DFT results

crystal	symmetry	case	experimental value	method	remark	result
CrGe₂	I4/mmm, #139	-	-	DFT (LDA)	-	bulk modulus B0 167 GPa
Sn₄SSeTe₂	R3̄m, #166	-	-	DFT-r2SCAN	without LO-TO splitting	ω_max(Γ) 188 cm^-1
NaLi2TaO4	C2/m	-	-	DFT-r2SCAN	-	E_f -2.6 eV/atom
CdMgAt₄	I4₁/a, #88	-	-	r2SCAN+D3(BJ)	-	E_f -1.0 eV/atom
galena (PbS)	Fm-3m	+3% uniaxial strain along [110]	-	DFT (LDA)	-	energy relative to the unstrained structure 4.534 meV per atom; uniaxial stress (tension positive) 1.972 GPa
LiLa2AuO2Te2	P-4m2	-	-	DFT-PBEsol	-	E_f -2.1 eV/atom
RbCsO	F4̄3m, #216	-	-	MS1	-	cell volume per atom 29 Å³ per atom
Zn₃BeSe₃Te	R3m, #160	-	-	DFT-PBEsol	-	E_f -0.6 eV/atom
SnCu₅	P2/m, #10	-	-	DFT-r2SCAN	-	ρ_calc 9.188 g/cm³; mean nearest-neighbour distance 2.546 Å; Sn–neighbour distance averaged over the 12 closest atoms 2.693 Å
InS	Pnnm, #58	under biaxial strain of -1% in the (100) plane	unstrained InS (Pnnm): highest zone-centre phonon 317.6 cm⁻¹ (single crystal, 300 K, Raman scattering)	DFT-r2SCAN	without LO-TO splitting	ω_max(Γ) 343 cm^-1
CrSr₂SbO₆	C2/m, #12	-	-	PBEsol+DMFT	-	calculated bandgap energy 2.1 eV
BaSiF₆	Fm3̄m, #225	-	-	DFT-PBEsol	-	polycrystalline shear modulus in the Voigt-Reuss-Hill approximation 17.25 GPa; Hill Young's modulus EH 46.29 GPa; elastic stiffness constant C11 122.0 GPa; elastic stiffness constant C12 12.23 GPa; elastic stiffness constant C44 5.82 GPa
NbAlBa₂O₆	Fm3̄m, #225	-1.2% uniaxial deformation along [111]	-	DFT-HSE06	-	calculated bandgap energy 4.4 eV
Rb₂SeCl₄IBr	I4mm, #107	under biaxial strain of +2.4% in the (110) plane	-	DFT-r2SCAN	without LO-TO splitting	ω_max(Γ) 263 cm^-1
Cd2V2O7	C2/m	-	Cd2V2O7 (P-1): volume 12.79 Å³/atom (296 K, diffraction)	PET-OMAD-S (machine-learned potential)	-	cell volume per atom 14 Å³ per atom
GaZnHfSc	P4mm, #99	-	-	DFT-PBEsol	-	cell volume per atom 18 Å³ per atom
Al₅Ta₃	Cmmm, #65	-	-	DFT-PBEsol	-	elastic-constant Debye temperature TD 381.5 K
Si₂CGe	P3m1, #156	under biaxial strain of +0.8% in the (0001) plane	-	DFT (LDA)	-	cell volume per atom 15 Å³ per atom
Li₂O	Fm3̄m, #225	+2.4% uniaxial deformation along [110]	unstrained Li2O (Fm-3m): volume 8.22 Å³/atom (diffraction)	PBEsol+D3	-	cell volume per atom 8 Å³ per atom
reidite (ZrSiO4)	I41/a	+2.4% biaxial strain in the (001) plane, other dimensions held	-	PET-OMAD-S+D3(BJ) (machine-learned potential)	-	lowest optical phonon frequency at Γ (imaginary shown as negative) 185.4 cm^-1
Ir₂RhTa	P4/mmm, #123	-	-	DFT-r2SCAN	-	E_f -0.7 eV/atom
LiAgIn2Se3S	P1	-	-	DFT-HSE06	-	calculated bandgap energy 1.9 eV
AlYN₂	P3m1, #156	-	-	DFT (LDA)	-	lowest optical phonon frequency at Γ (imaginary shown as negative) 171.1 cm^-1
Hg₂Cd₂Se₃S	C2, #5	-	-	DFT-r2SCAN	-	E_f -0.5 eV/atom
WSSe	P6̄m2, #187	[11̄00], [0001] shear strain component = +1.2%	WSSe (Janus 2H-type monolayer, P3m1): highest zone-centre phonon 423 cm⁻¹ (monolayer, 10 K, Raman)	HSE06+D3	without LO-TO splitting	ω_max(Γ) 448 cm^-1
AlAgZr₂	P4/mmm, #123	+0.5% uniaxial deformation along [110]	-	DFT-PBEsol	doubtful: the average over energy may be far from the value at the Fermi level itself, and can even change the other way	density of states N(E) averaged over approximately EF ± 0.2 eV 0.790 states/eV per atom
Ta₂Mg₃O₈	R3̄m, #166	-	-	r2SCAN+rVV10	-	cell volume per atom 12 Å³ per atom
As2S3	Pnma	on the lattice of Sb2S3	unstrained As2S3 (amorphous): optical gap 2.41 eV (295 K, Tauc plot)	rev-vdW-DF2	-	calculated bandgap energy 0.6 eV
MnSr₂SeO₆	I4/m, #87	-	-	DFT-HSE06	not the ground state	magnetization M 0.3 μB/atom
La₂Sr₂O₂S₃	C2/m, #12	-	-	DFT-r2SCAN	-	cell volume per atom 25 Å³ per atom
InAlO3	C2/m	-	-	rVV10	-	E_f -2.4 eV/atom
LaAu2Si2	I4/mmm	-	volume 19.15 Å³/atom (diffraction)	DFT-HSE06	-	cell volume per atom 19 Å³ per atom